{"formula": "Si2GeSn", "sg": "Pm", "case": "(010) plane strained biaxially by +3%", "xc": "DFT (PBE)", "remark": "without LO-TO splitting", "highest-frequency Γ mode without LO–TO splitting [cm^-1]": 407}
{"formula": "In2SeS", "case": "2D form", "xc": "SevenNet-l3i5+D3(BJ) (machine-learned potential)", "remark": "without LO-TO splitting", "highest-frequency Γ mode without LO–TO splitting [cm^-1]": 255}
{"formula": "HfZr4C2N3", "sg": "Cm", "xc": "PET-MAD-S 1.6 (machine-learned potential)", "remark": "without LO-TO splitting", "highest-frequency Γ mode without LO–TO splitting [cm^-1]": 581}
{"formula": "cassiterite (SnO2)", "case": "shear strain of +1.2% between the [100] and [001] directions", "xc": "PET-MAD-S 1.6 (machine-learned potential)", "remark": "without LO-TO splitting", "highest-frequency Γ mode without LO–TO splitting [cm^-1]": 760, "experiment": "unstrained SnO2 (rutile (cassiterite), P42/mnm): highest zone-centre phonon 773 cm⁻¹ (Raman)"}
{"formula": "SrFeO2", "sg": "P4/mmm", "xc": "PET-OMat-S (machine-learned potential)", "remark": "without LO-TO splitting", "highest-frequency Γ mode without LO–TO splitting [cm^-1]": 449}
{"formula": "cubic LaAlO3", "case": "(111) in-plane biaxial strain of +2%, no out-of-plane cell relaxation", "xc": "PET-OMat-S (machine-learned potential)", "remark": "without LO-TO splitting", "highest-frequency Γ mode without LO–TO splitting [cm^-1]": 601}
{"formula": "SrCeO3", "sg": "P3m1", "xc": "SevenNet-0 (machine-learned potential)", "remark": "without LO-TO splitting", "highest-frequency Γ mode without LO–TO splitting [cm^-1]": 514}
{"formula": "Nb5C6", "sg": "P63/mcm", "xc": "SevenNet-l3i5 (machine-learned potential)", "remark": "without LO-TO splitting", "highest-frequency Γ mode without LO–TO splitting [cm^-1]": 725}
{"formula": "AgCuIn4", "sg": "I422", "case": "+3% uniaxial strain parallel to [001]", "xc": "PET-MAD-S 1.6 (machine-learned potential)", "remark": "without LO-TO splitting", "highest-frequency Γ mode without LO–TO splitting [cm^-1]": 158}
{"formula": "Cd4SSeTe2", "sg": "C2/m", "xc": "MACE-MPA-0 (machine-learned potential)", "remark": "without LO-TO splitting", "highest-frequency Γ mode without LO–TO splitting [cm^-1]": 160}
{"formula": "Ca4Au2PbBi", "sg": "R-3m", "xc": "PET-OMAD-S (machine-learned potential)", "remark": "without LO-TO splitting", "highest-frequency Γ mode without LO–TO splitting [cm^-1]": 183}
{"formula": "tetragonal WSi2", "sg": "I4/mmm", "case": "-1.6% biaxial strain in the (001) plane", "xc": "MACE-MPA-0 (machine-learned potential)", "remark": "without LO-TO splitting", "highest-frequency Γ mode without LO–TO splitting [cm^-1]": 420, "experiment": "WSi2 (I4/mmm): highest zone-centre phonon 450 cm⁻¹ (film, Raman scattering)"}
{"formula": "O3-NaScO2", "sg": "R-3m", "case": "+4.5% biaxial strain in the (0001) plane", "xc": "DFT (PBEsol)", "remark": "without LO-TO splitting", "highest-frequency Γ mode without LO–TO splitting [cm^-1]": 487}
{"formula": "ReSSe", "case": "sheet", "xc": "DFT (PBEsol)", "remark": "without LO-TO splitting", "highest-frequency Γ mode without LO–TO splitting [cm^-1]": 377}
{"formula": "NbMo2N3", "sg": "P-3m1", "xc": "MACE-MPA-0 (machine-learned potential)", "remark": "without LO-TO splitting", "highest-frequency Γ mode without LO–TO splitting [cm^-1]": 605}
{"formula": "P4SeS5", "sg": "Cm", "xc": "PBE+D3(BJ)", "remark": "without LO-TO splitting", "highest-frequency Γ mode without LO–TO splitting [cm^-1]": 443}
{"formula": "HfV", "sg": "P-6m2", "xc": "MACE-MPA-0 (machine-learned potential)", "remark": "without LO-TO splitting", "highest-frequency Γ mode without LO–TO splitting [cm^-1]": 96}
{"formula": "PbAl2SnO6", "sg": "Imm2", "xc": "MACE-MPA-0+D3(BJ) (machine-learned potential)", "remark": "without LO-TO splitting", "highest-frequency Γ mode without LO–TO splitting [cm^-1]": 747}
{"formula": "CsInS3", "sg": "P21/c", "xc": "PET-OMat-S+D3(BJ) (machine-learned potential)", "remark": "without LO-TO splitting", "highest-frequency Γ mode without LO–TO splitting [cm^-1]": 460}
{"formula": "Al5P2As3", "sg": "R3m", "xc": "DFT (PBEsol)", "remark": "without LO-TO splitting", "highest-frequency Γ mode without LO–TO splitting [cm^-1]": 449}
{"formula": "Cd3Al2O6", "sg": "R3m", "xc": "MACE-MPA-0 (machine-learned potential)", "remark": "without LO-TO splitting", "highest-frequency Γ mode without LO–TO splitting [cm^-1]": 607}
{"formula": "anatase-type ZrO2", "sg": "I41/amd", "case": "in the unit cell of SnO2", "xc": "DFT (PBE)", "remark": "without LO-TO splitting", "highest-frequency Γ mode without LO–TO splitting [cm^-1]": 600, "experiment": "unstrained ZrO2 (monoclinic, P21/c): highest zone-centre phonon 757 cm⁻¹ (highest Raman-active mode, Raman spectroscopy)"}
{"formula": "Cd2SSe", "sg": "P3m1", "case": "-4.5% biaxial strain in the (0001) plane", "xc": "DFT (PBE)", "remark": "without LO-TO splitting", "highest-frequency Γ mode without LO–TO splitting [cm^-1]": 265}
{"formula": "W2MoTi3Si3", "sg": "I4mm", "xc": "PET-MAD-S 1.6 (machine-learned potential)", "remark": "without LO-TO splitting", "highest-frequency Γ mode without LO–TO splitting [cm^-1]": 385}
{"formula": "ScGa2AlS6", "sg": "R3", "xc": "SevenNet-l3i5+D3(BJ) (machine-learned potential)", "remark": "without LO-TO splitting", "highest-frequency Γ mode without LO–TO splitting [cm^-1]": 375}
{"formula": "2H-Ge", "xc": "Tersoff (force field)", "remark": "without LO-TO splitting", "highest-frequency Γ mode without LO–TO splitting [cm^-1]": 330, "experiment": "highest zone-centre phonon 299 cm⁻¹ (4-layer polytype, powder, Raman)"}
{"formula": "CaLa2S4", "sg": "I-42d", "xc": "DFT (PBEsol)", "remark": "without LO-TO splitting", "highest-frequency Γ mode without LO–TO splitting [cm^-1]": 287}
{"formula": "A15 Mo3Os", "sg": "Pm-3n", "case": "+2.4% biaxial strain in the (001) plane, other dimensions held", "xc": "PET-OMat-S (machine-learned potential)", "remark": "without LO-TO splitting", "highest-frequency Γ mode without LO–TO splitting [cm^-1]": 236}
{"formula": "TaBGe2", "sg": "R3m", "xc": "PET-MAD-S 1.6 (machine-learned potential)", "remark": "without LO-TO splitting", "highest-frequency Γ mode without LO–TO splitting [cm^-1]": 500}
{"formula": "ScNbSi2", "sg": "Pmn21", "case": "(010) plane strained biaxially by -1.2%", "xc": "PET-MAD-S 1.6 (machine-learned potential)", "remark": "without LO-TO splitting", "highest-frequency Γ mode without LO–TO splitting [cm^-1]": 442}
{"formula": "In2O", "sg": "Pn-3m", "xc": "r2SCAN meta-GGA", "remark": "without LO-TO splitting", "highest-frequency Γ mode without LO–TO splitting [cm^-1]": 326}
{"formula": "Cr2MoO9", "sg": "Cmmm", "xc": "SevenNet-0 (machine-learned potential)", "remark": "without LO-TO splitting", "highest-frequency Γ mode without LO–TO splitting [cm^-1]": 600}